Crystal  Space group  System  Method  Volume [Å³ per atom]  observed
SrMn₂O₄  I4₁/a  -  r2SCAN+U+rVV10  12  -
CeNi₂Al₃  P6/mmm  -  DFT (r2SCAN)  16  -
VP₂O₇  Ama2  -  DFT-PBE  10  VP2O7 (P21): volume 12.38 Å³/atom (diffraction)
Nb₂Be₁₇  R3̄m  -  DFT (r2SCAN)  9  -
GdAu2Ge2  I4/mmm  -  DFT (r2SCAN)  20  -
NaBaPt₂As₂  P3̄m1  -  DFT (r2SCAN)  24  -
GdPdIn  P6̄2m  -  DFT-PBE  23  -
RaBr₂ (radium bromide)  Pnma  -  r2SCAN+rVV10  36  -
CsRbV₂F₆  P6̄m2  -  DFT (r2SCAN)  17  -
Cs₂NSe₆  P1̄  -  DFT (r2SCAN)  36  -
Mn₂Ga₃  I4/mmm  -  DFT (r2SCAN)  15  -
La₂O₂(CN₂) (lanthanum dioxymonocyanamide)  C2/m  -  DFT (r2SCAN)  15  -
HfRu₃B  P4/mbm  -  DFT (r2SCAN)  13  -
rock-salt hafnium monocarbide  -  spin polarisation off  DFT (r2SCAN)  12  -
Ni3PbC  Pm-3m  -  DFT (r2SCAN)  12  -
AuTaCl7  P1  -  r2SCAN+D4  28  -